First-principles data

crystal	symmetry	functional	volume [Å3/atom]	lab value
K2PtF6	P-3m1	PET-MAD-S 1.6 (machine-learned potential)	14.6	volume 14.81 Å³/atom (diffraction)